According to HSE06 with spin-orbit coupling where it matters, averaged at 300 K, over all directions, Mg₄As₂Te (space group Fd3̄m, #227) (carriers: holes) has a mean hole mass in HSE06 of 0.81 mₑ.

According to r²SCAN, MnN (space group P4/mmm) has a density of 6.09 g/cm³, an energy above competing phases of 25 meV/atom, a cohesive energy of 4.57 eV/atom and a states at Fermi level of 0.29 per eV per atom.

At the r²SCAN level, the Sr₁₂PbBi₅PtSc₅O₃₆ (100) surface (space group P1, #1) (remark: may be polar) shows a surface energy of 1.3 J/m².

According to r²SCAN, 24R-SiC (space group R3m) has a formation energy of -0.3 eV per atom. Experiment gives SiC (cubic, beta, F-43m) a formation enthalpy of -65.3 kJ/mol (298.15 K).

At the r²SCAN level, SrThCu2Ge2N2 (space group P4mm) shows an energy above competing phases of 93 meV/atom and a states at Fermi level of 0.21 per eV per atom.

According to r²SCAN, FePtSi (space group Pnma, #62) has a volume of 14 Å³ per atom.

At the r²SCAN level, K2VMo7S16 (space group P1) shows a density of 3.63 g/cm³, an energy above competing phases of 73 meV/atom and a cohesive energy of 4.57 eV/atom.

According to r²SCAN, Pt₃AlGeSi (space group P2₁/c, #14) has a volume of 16 Å³ per atom.

According to the study of doping limits (r2SCAN+rVV10, against HSE06's band edges), In2SbP (space group I-42d) has a p-type doping limit above the valence-band top of -0.63 eV and a n-type doping limit below the conduction-band bottom of -0.78 eV.

According to optB86b-vdW, Nb3Si2Se4S2F6 (space group P3) has an exfoliation energy of 13.3 meV/Å².

According to r²SCAN, the langasite-type Sr₃Ga₂Ge₄O₁₄ (022̄1) surface has a surface energy of 1.2 J/m².

At the HSE06+D3 level, AuSbP2F12 (space group Cmce) shows a volume of 16 Å³ per atom. Experiment gives AuSbP2F12 (P21/c) a volume of 18.64 Å³/atom (diffraction).

At the r²SCAN level, Tb₂TeS₂ (space group Immm, #71) shows a volume of 31 Å³ per atom.

At the HSE06 level, In₂Se₂S (space group R3m, #160) shows a calculated least direct gap of 1.59 eV and a calculated band gap with spin-orbit coupling of 1.43 eV.

At the r²SCAN level, CaCd(AsO4)(OH) (space group P212121) shows a magnetic moment of 0.0 μB per atom.

According to r²SCAN, the Zr₃Al₃C₅ (0001) surface (space group P6₃/mmc, #194) (remark: on the Al side of (0001), nearest to Al) has a barrier to splitting adsorbed NH3 in r2SCAN of 0.84 eV, a transition-state energy for splitting NH3 in r2SCAN of -0.41 eV and an energy of NH3's fragments side by side in r2SCAN of -1.87 eV.